AgCu4NiSn2 (Pmm2)
functional: r²SCAN
average volume per atom: 14.6 Å^3/atom

Zn3Cd3SSe5 (P3m1)
functional: PET-OMat-S (machine-learned potential)
average volume per atom: 26.1 Å^3/atom

Al6C3N2 (R-3m), -1% uniaxial strain along [1-100]
functional: PBEsol
average volume per atom: 11.2 Å^3/atom
lab value: unstrained Al6C3N2 (R-3m): volume 11.08 Å³/atom (diffraction)

Sc2H2ClBr3 (P3m1)
functional: rev-vdW-DF2
average volume per atom: 18.7 Å^3/atom